r2SCAN meta-GGA run on Li2Ca2Ta3O10 (space group I4/mmm, tetragonal) finished: mean atomic volume = 12.0 Å³ per atom; vs expt.: volume 11.85 Å³/atom (diffraction)
Boltzmann equation in the hybrid HSE06 run on CaMgSiO4 olivine, temperature: 300 finished: average lattice thermal conductivity at 300 K from the Boltzmann transport equation (HSE06) = 5.97 W/m-K, HSE06 Boltzmann-transport lattice thermal conductivity κ_l along the poorest-conducting direction at 300 K = 4.44 W/m-K, ratio of κ_L along the most conductive direction to that along the least conductive at 300 K (Boltzmann transport, HSE06) = 1.52, mean ratio of phonon linewidth to phonon frequency at 300 K from the Boltzmann equation with HSE06 force constants = 1.74 %, off-diagonal fraction κ_OD/κ_L at 300 K from phonon Boltzmann transport at the HSE06 level = 7.37 %; vs expt.: thermal conductivity 3.31 W/(m K) (polycrystal, 98.3% dense, 308 K, steady state on a machined disk)
phonons alone in PBEsol, at 300 K run on LiMg3Pb2 (space group Pn-3m) finished: 300 K mean free path of conduction electrons = 6.4 nm
r2SCAN meta-GGA run on V8InC4 (space group C2/m, monoclinic) finished: minimum over directions of the r2SCAN phonon-limited resistivity ρ at 300 K = 62.71 μΩ cm